{"formula": "NiPt2TiZr2Ge3", "sg": "#44", "xc": "TM", "remark": "doubtful: it includes the strain energy of another functional's geometry", "formation energy [eV atom⁻¹]": -0.8}
{"formula": "Ti4Si5Ge3", "sg": "Cm", "xc": "SG4", "formation energy [eV atom⁻¹]": -0.7}
{"formula": "IrGe", "sg": "#62", "xc": "DFT-LDA", "remark": "doubtful: it includes the strain energy of another functional's geometry", "formation energy [eV atom⁻¹]": -0.3, "experimental value": "formation enthalpy -66.2 kJ/mol (by direct synthesis calorimetry)"}
{"formula": "LaTe2S", "sg": "#63", "xc": "optB88-vdW", "formation energy [eV atom⁻¹]": -1.4}
{"formula": "ZrAgAl", "sg": "I4mm", "xc": "PET-OMAD-S (machine-learned potential)", "formation energy [eV atom⁻¹]": -0.3}
{"formula": "Ga2CoIr", "sg": "#123", "xc": "r2SCAN meta-GGA", "formation energy [eV atom⁻¹]": -0.3}
{"formula": "Pb5STe4", "sg": "#12", "xc": "r2SCAN+rVV10", "formation energy [eV atom⁻¹]": -0.5}
{"formula": "Ag3CuGe2S6", "sg": "#1", "xc": "HSE06 hybrid DFT", "formation energy [eV atom⁻¹]": -0.3}
{"formula": "Cu2La2Mg", "sg": "#127", "xc": "DFT (PBEsol)", "formation energy [eV atom⁻¹]": -0.2}
{"formula": "Sr2AgGa", "sg": "Amm2", "xc": "r2SCAN+SOC", "remark": "doubtful: it includes the strain energy of another functional's geometry", "formation energy [eV atom⁻¹]": -0.3}
{"formula": "PdZn3Ir4La4", "sg": "#10", "xc": "DFT (PBEsol)", "formation energy [eV atom⁻¹]": -0.6}
{"formula": "Pd2Se3S", "sg": "#164", "xc": "r2SCAN+D3(BJ)", "formation energy [eV atom⁻¹]": -0.3}